Simulation summary

PBE predicts that indium scandium aluminum oxide (In₂ScAlO₆) in Cm (uniaxial [100] strain of -1%) (remark: doubtful) has a hole effective mass (harmonic mean over directions) of 2.977 mₑ.
PBE predicts that HfSi₅N₈ in Pm has a mean Hf-site bond distance (CN = 4) of 1.985 angstrom.
rVV10 gives ScSnGeSbSe5 in P3m1 a cell volume per atom of 26.2 Å3/atom.
SevenNet-l3i5 (machine-learned potential) gives Au6GaAlH12 in R-3m a softest optical mode frequency at q = 0 (negative if unstable) of -75.21 1/cm.
PET-OMAD-S (machine-learned potential) gives barium titanium tin oxide (Ba₂TiSnO₆) in P4/mmm ((001)-plane biaxial strain: +3%, cell clamped out of plane) an elastic strain energy of 25.56 meV atom⁻¹ and a direction-averaged in-plane stress σip (positive for tension) of 9.461 GPa.
PBEsol gives an ultrathin sheet of vanadium selenide (VSe₂) a mean nearest-neighbour (NN) spacing of 2.463 angstrom, a thickness d from the bottommost to the topmost atom of 3.166 angstrom, a lattice constant a of 3.268 angstrom and a mean V-site bond distance (CN = 6) of 2.463 angstrom.
LAK gives barium scandium tantalum oxide (Ba₂ScTaO₆) in Pmm2 (-3% (010) biaxial strain) (remark: doubtful) a hole effective mass (harmonic mean over directions) of 1.644 mₑ.
PBEsol gives lithium indium hafnium oxide (LiInHf₂O₆) in Pmm2 (at p = 12 GPa) an effective mass of electrons of 0.51 mₑ.
HSE06@PBE predicts that Mg4SeTe3 in P3m1 (-0.5% biaxial strain in the (0001) plane) has a computed minimum vertical band gap of 2.692 eV.
CHGNet 0.3.0+D3(BJ) (machine-learned potential) predicts that ZrSnSSe₃ in P3m1 ((0001)-plane biaxial strain: +2%, cell clamped out of plane) has an elastic strain energy of 4.923 meV atom⁻¹ and a direction-averaged in-plane stress σip (positive for tension) of 1.596 GPa.
PET-OMat-S (machine-learned potential) predicts that NaCl-type ZrB (at the lattice parameters of ZrC) has a bulk modulus B0 of 232 GPa.
r2SCAN+rVV10 predicts that Ni₂Al intermetallic in P-3m1 has a density of states within about 0.2 eV of the Fermi energy of 0.563 states/eV per atom.
PBE predicts that Cd₂SnGeO₆ in R3 (remark: doubtful) has a hole effective mass (harmonic mean over directions) of 2.490 mₑ.
LDA gives SrHfMn₂Ga₁₀ intermetallic in Pmmm ((001)-plane biaxial strain: +2.4%, cell clamped out of plane) a mean nearest-neighbour (NN) spacing of 2.574 angstrom, a minimum first-shell distance around Mn of 2.416 angstrom and a longest Mn bond length in the first coordination shell of 2.490 angstrom.
PBEsol gives titanium tungsten oxide (TiW₃O₈) in P2/m a density of states within about 0.4 eV of the Fermi energy of 0.430 states/eV per atom.
PBE+D3 predicts that CuPt-type InAlP₂ has a computed minimum vertical band gap of 1.538 eV. Measurements on Al0.5In0.5P (alloy, F-43m) find a smallest direct gap of 2.61 eV (film, 6e+17 carriers per cm³, p-type cladding layer in laser structure, photoreflectance).
WC predicts that δ-WN in P-6m2 (+2% biaxial strain in the (0001) plane) has a density of states within about 0.2 eV of the Fermi energy of 0.485 states/eV per atom, a mean Fermi velocity ⟨vF⟩ of 7.239 10⁵ m/s, an elastic strain energy of 16.25 meV atom⁻¹ and a direction-averaged in-plane stress σip (positive for tension) of 12.18 GPa.
PBE+D3 predicts that aluminum phosphide (AlP) in F-43m (at the lattice parameters of AlAs) has an average high-frequency dielectric constant of 8.426, a directionally averaged long-wavelength refractive index of 2.903 and a double refraction (ne − no) of 0.000. As measured, unstrained AlP (F-43m) has an electronic permittivity of 7.54. As measured, unstrained AlP (zincblende, F-43m) has a refractive index of 3 (at 500 nm).
MEAM (force field) gives Mn₂Fe₃Co₇ intermetallic in Fmmm a cell volume per atom of 11.4 Å3/atom.
r2SCAN+rVV10 gives Sc₂S₂Se in P-3m1 (remark: doubtful: it includes the strain energy of another functional's geometry) a formation energy from the elements of -1.74 eV per atom.
PBEsol gives TiTa in Cmmm a cell volume per atom of 17.0 Å3/atom.
PBEsol predicts that Ag₂LiCl₂Br in P3m1 (+1.5% (0001) biaxial strain) has an out-of-plane strain normal to (0001) of -1.991 %.
PBE+D3(BJ) predicts that SnO in Pmn21 (+0.5% biaxial strain in the (010) plane) has a longest O bond length in the first coordination shell of 2.170 angstrom and an out-of-plane strain normal to (010) of -0.209 %.
PET-OMat-S+D3(BJ) (machine-learned potential) gives LuAgSeTe in R3m a bulk modulus B0 of 59 GPa.
PBE predicts that strontium titanium ruthenium oxide (Sr₂TiRuO₆) in I4/m ((001)-plane biaxial strain: +2.4%, cell clamped out of plane) has a magnetic moment per atom of 0.20 μB/atom.
PBEsol predicts that FePd intermetallic in R-3m ((11-20)-layered antiferromagnetic order) has a density of states within about 0.4 eV of the Fermi energy of 1.421 states/eV per atom, a largest local magnetic moment (spin contribution) of 2.768 μ_B and a relative energy vs. the run started from ferromagnetic order of 210.3 meV per Fe atom. Experimentally, FePd (CuAuI type, P4/mmm) has an ordered moment of 2.85 μB (for Fe).
GFN1-xTB (tight binding) gives Sn in P63/mmc a cell volume per atom of 34.5 Å3/atom. When Sn (I41/amd) is measured, the volume is 27.05 Å³/atom (diffraction).
PBEsol+D3(BJ) predicts that Ba₈Sb₂AsP in Amm2 (remark: doubtful: it includes the strain energy of another functional's geometry) has a formation energy from the elements of -0.82 eV per atom.
PBE+D2 predicts that ZrTi3Si4 in Pm has a density of states within about 0.2 eV of the Fermi energy of 0.300 states/eV per atom.
PET-MAD-S 1.6 (machine-learned potential) gives γ-Si3N4 in Fd-3m a cell volume per atom of 8.2 Å3/atom. When Si3N4 (P63/m) is measured, the volume is 10.42 Å³/atom (diffraction).
PBEsol gives B2 CoFe in Pm-3m (at p = 4.5 GPa) a lattice constant a of 2.793 angstrom, a density ρ of 8.751 g/cm^3, a mean nearest-neighbour (NN) spacing of 2.418 angstrom, a minimum first-shell distance around Co of 2.418 angstrom, a longest Co bond length in the first coordination shell of 2.418 angstrom and a volume change of -1.948 %. In experiments on CoFe (wairauite, Pm-3m) at ambient pressure, a = 2.86 Å and the density is 8.2 g/cm³.
r²SCAN predicts that Al₆N₅Sb in P3m1 has a density of states within about 0.4 eV of the Fermi energy of 0.095 states/eV per atom.